1. olivine-type lithium nickel phosphate: rVV10 lattice parameter along the a axis 10.111 Å, b 5.904 Å, c-axis lattice parameter 4.719 Å [measured: a = 10.032, b = 5.854, c = 4.677 Å (olivine, single crystal, 300 K, Pnma setting, diffraction, on the paper's own axes)]
2. fcc elemental lead: r²SCAN+D4 bulk elastic modulus 46 GPa [measured: bulk modulus 44.7 GPa]
3. Heusler Co2MnSn: HSE06 hybrid DFT heat of formation -0.15 eV/atom [measured: formation enthalpy -62.5 kJ/mol (give or take 0.029, at 298 K, by direct synthesis calorimetry)]
4. copper iron diselenide (CuFeSe2) in P-42m: vdW-DF2 spin moment at the Fe site 2.87 Bohr magnetons
5. marcasite ruthenium diphosphide: vdW-DF3-opt2 lattice parameter along the a axis 5.131 Å, b 5.907 Å, c-axis lattice parameter 2.889 Å [measured: a = 5.117, b = 5.891, c = 2.871 Å (diffraction, on the paper's own axes)]
6. lithium azide (LiN3) in C2/m: BLYP lattice parameter along the a axis 5.803 Å, b 3.393 Å, c-axis lattice parameter 5.140 Å, unit cell parameter beta 110.53 ° [measured: a = 5.627, b = 3.319, c = 4.979 Å (on the paper's own axes)]
7. bixbyite yttrium sesquioxide: r²SCAN+rVV10 heat of formation -3.92 eV/atom [measured: formation enthalpy -1905.3 kJ/mol (298 K)]
8. USi3 in Pm-3m: GGA-PBEsol heat of formation -0.45 eV/atom [measured: formation enthalpy -31.6 kcal/mol (298 K)]
9. rock-salt cerium(III) nitride: r²SCAN+D3 net spin moment 0.34 μB per atom
10. tetragonal bismuth(III) oxybromide in P4/nmm: BEEF-vdW heat of formation -1.15 eV/atom [measured: formation enthalpy -297 kJ/mol]
11. α-Al2O3 in R-3c: rVV10 bulk elastic modulus 229 GPa [measured: bulk modulus 251 GPa (trigonal, polycrystal, 293 K)]
12. K2Hg(CN)4 in Fd-3m: HSE06 hybrid DFT lattice parameter along the a axis 12.921 Å [measured: a = 12.79 Å (H1_1 (spinel type), diffraction)]
13. rock-salt barium monotelluride, geometry optimized at the r²SCAN+rVV10 level: CAM-B3LYP calculated smallest direct gap 5.42 eV
14. skutterudite CeRu4P12: GGA-PBE heat of formation -0.71 eV/atom
15. sodium zinc tin sulfide (Na2ZnSn2S6) in Fdd2, geometry optimized at the r²SCAN+rVV10 level: CAM-B3LYP calculated E_gap 5.52 eV [measured: band gap 2.71 eV (orthorhombic)]
16. Th-Rh compound Th7Rh3 in P63mc: PBE0 volume per atom 27.2 Å³ per atom [measured: volume 27.40 Å³/atom (diffraction)]